Calculated properties

We ran HSEsol on the tungsten boride WB4 (space group P6_3/mmc) and found that its bulk modulus is 323 GPa. Measurements on WB4 (hexagonal hP10, P63/mmc) find a bulk modulus of 262.5 GPa (single crystal, 295 K, single-crystal X-ray diffraction under pressure to 54 GPa). We ran DD-r2SCANH with spin-orbit coupling on monazite-type SrCrO4 (structure relaxed at the r²SCAN level) and found that its computed least direct gap is 5.70 eV.